Computed values

Within rev-vdW-DF2, TeSe2 (C2/m, No. 12) is found to have a calculated band gap of 0.40 eV.
Within rev-vdW-DF2, L12 Al3Ta is found to have a volume of 15.8 Å³/atom. In experiments on Al3Ta (I4/mmm), the volume is 15.75 Å³/atom (293 K, diffraction).
Within DFT-HSE06, ZrHf3CN2 (I4mm, No. 107) (using the Hf3NbCN2 cell parameters) is found to have a density of states within about 0.2 eV of the Fermi level of 0.383 states/eV per atom.
Ag2CO3 (P21/m) (at 7.5 GPa) was studied in DFT-HSE06, where its calculated band gap equals 2.06 eV. In experiments on Ag2CO3 (monoclinic, P21/m) at ambient pressure, the band gap is 2.5 eV.
Within DFT-PBEsol, Sr3Ga2SnSi (Imm2) is found to have a density of states within about 0.2 eV of the Fermi level of 0.310 states/eV per atom, a shear modulus (Hill average) of 30.72 GPa, a Young's modulus (Hill average) of 74.51 GPa, a Poisson's ratio (Hill average) of 0.213, a longitudinal speed of sound in a polycrystal of 4.257 km/s and a transverse speed of sound in a polycrystal of 2.571 km/s.
Mo5Ta4W3 (Imm2, No. 44) was studied in DFT-r2SCAN, where its mean distance from Ta to its 8 nearest neighbours equals 2.774 Å.
Hf2VS2Se4 (P3m1) was studied in r2SCAN+D3(BJ), where its density of states within about 0.2 eV of the Fermi level equals 0.231 states/eV per atom, its spin polarisation near the Fermi level equals 72.16 % and its largest spin moment on one atom equals 1.405 μB.
Within MS0, ThSi2-type YSi2 (I4_1/amd, No. 141) is found to have a calculated band gap of 0.00 eV. Experimentally, YSi2 (phase not stated) has a band gap of 0 eV (metallic, no gap).